Calculated properties

Within DFT (PBEsol), Sc3GaAlN5 [R3m] (-1.5% uniaxial strain along [0001]) (remark: without LO-TO splitting) is found to have a top optical phonon of 768 cm⁻¹.
ClFeNaO₆ [P312] was studied in HSE06 hybrid DFT (remark: without LO-TO splitting), where its top optical phonon equals 851 cm⁻¹.
Ge3Si7 [Imm2] (-0.5% uniaxial strain along [010]) was studied in DFT (PBEsol) (remark: without LO-TO splitting), where its top optical phonon equals 493 cm⁻¹. Experimentally, Ge3Si7 (alloy, Fd-3m) has a highest zone-centre phonon of 499 cm⁻¹ (film, Raman).
AsCuTe [P-3m1] was studied in r2SCAN meta-GGA (remark: without LO-TO splitting), where its top optical phonon equals 242 cm⁻¹.